First-principles data

Zr3Ni2Cu (P4/mmm) by DFT (PBEsol) → cell volume per atom 16.2 Å3/atom
monoclinic BaSnTi$_2$O$_6$ (Cm, monoclinic) by DFT (PBEsol) (remark: doubtful: it relaxed to a cell whose proportions differ from the given one's by over 8%) → cell volume per atom 12.7 Å3/atom
tetragonal TlPbBr$_3$ (I4/mcm, tetragonal) by DFT (PBEsol) → cell volume per atom 36.5 Å3/atom
monoclinic Ba$_2$Ni$_3$O$_8$ (C2/m, monoclinic) by hybrid DFT (HSE06) → cell volume per atom 13.0 Å3/atom
X2 phase yttrium oxyorthosilicate by PET-MAD-S 1.6 (machine-learned potential) → cell volume per atom 13.4 Å3/atom; vs measured: volume = 13.32 Å³/atom (diffraction)
tetragonal Ba$_2$CuCd$_4$Al$_3$ (P$\bar{4}$m2, tetragonal) by optPBE-vdW → cell volume per atom 26.1 Å3/atom
La8Pt2Se2TeS3 (C2/m), -0.75% biaxial strain in the (100) plane by hybrid DFT (HSE06) → cell volume per atom 27.5 Å3/atom
K2CdCl4 (C2/m) by PBEsol+D3(BJ) → cell volume per atom 24.3 Å3/atom
orthorhombic MnAg$_5$ (Cmmm, orthorhombic) by DFT (PBEsol) → cell volume per atom 16.3 Å3/atom
monoclinic CrIr$_2$ (C2/m, monoclinic) by DFT (LDA) → cell volume per atom 12.9 Å3/atom
rock-salt zinc polonide by hybrid DFT (HSE06) → cell volume per atom 25.9 Å3/atom; vs measured: ZnPo (F-43m): volume = 31.39 Å³/atom (diffraction)
orthorhombic W$_5$Co (Cmmm, orthorhombic) by hybrid DFT (HSE06) (remark: doubtful) → cell volume per atom 15.2 Å3/atom
tetragonal Ag$_2$AuIn (P4/mmm, tetragonal) by DFT (PBEsol) → cell volume per atom 17.8 Å3/atom
6H-Ba$_3$SrTa$_2$O$_9$ by MACE-MPA-0 (machine-learned potential) → cell volume per atom 17.0 Å3/atom; vs measured: volume = 16.35 Å³/atom (diffraction)
tetragonal CdZnO$_2$ (I4$_1$/amd, tetragonal), at 5 GPa by DFT (r2SCAN) → cell volume per atom 11.2 Å3/atom
tetragonal CsNaOsO$_4$ (I$\bar{4}$, tetragonal), -1% uniaxial strain along [001] by DFT (r2SCAN) → cell volume per atom 23.3 Å3/atom
hexagonal Sn$_3$GeN$_2$ (P6$_3$/mmc, hexagonal) by SOGGA11 → cell volume per atom 16.9 Å3/atom
PbSnZn2Te4 (C2/m) by DFT (r2SCAN) → cell volume per atom 28.2 Å3/atom
cubic SrSnO3 (Pm-3m), +1.5% biaxial strain in the (111) plane by rigid-ion Morse (force field) → cell volume per atom 13.7 Å3/atom; vs measured: unstrained SrSnO3 (Pnma): volume = 13.07 Å³/atom (diffraction)
rhombohedral Bi$_4$Se$_3$Te$_3$ (R$\bar{3}$m, rhombohedral) by r²SCAN+D3(BJ) → cell volume per atom 31.8 Å3/atom
monoclinic Mg$_2$Hg$_2$BeZn$_3$S$_8$ (Pm, monoclinic) by PET-OMAD-S (machine-learned potential) → cell volume per atom 20.7 Å3/atom
α-molybdenum diboride by DFT (LDA) → cell volume per atom 8.4 Å3/atom; vs measured: volume = 8.14 Å³/atom (diffraction)
monoclinic Au$_7$Ag$_2$In$_2$ (C2/m, monoclinic), +0.5% uniaxial strain along [001] by DFT (PBEsol) → cell volume per atom 18.7 Å3/atom
orthorhombic Mg$_2$OS (Pmmn, orthorhombic) by DFT (r2SCAN) → cell volume per atom 13.8 Å3/atom